InGaAs2 (Pmc2_1) by PBEsol -> volume 25.3 Å³ per atom
Pd3Au3Ag3In5Sn (R3) by r2SCAN -> volume 20.0 Å³ per atom
Ir2PdGa3 (P4/mmm) by r²SCAN+D3(BJ)+SOC -> volume 13.9 Å³ per atom
Ba2CdB2O6 (C2/m) by MACE-MPA-0 (machine-learned potential) -> volume 14.4 Å³ per atom
Fe4PtPd (P2/m) by PBEsol -> volume 12.7 Å³ per atom
Fr2NaLi3P2 (Pm) by PET-MAD-S 1.6 (machine-learned potential) -> volume 27.2 Å³ per atom
Lu3ScNb4Si4 (I4mm) by r2SCAN -> volume 19.4 Å³ per atom
Ti2Nb3N5 (I4/mmm) by r2SCAN -> volume 10.3 Å³ per atom
TaCuGe (Pnma) by PET-OMAD-S (machine-learned potential) -> volume 14.4 Å³ per atom
Y3ScBiTe3 (Amm2) by r2SCAN -> volume 28.9 Å³ per atom
HfN (P6_3/mmc) by PBEsol -> volume 11.4 Å³ per atom [experiment: HfN (Fm-3m): volume = 11.53 Å³/atom (diffraction)]
B2 PtAl by r2SCAN -> volume 14.4 Å³ per atom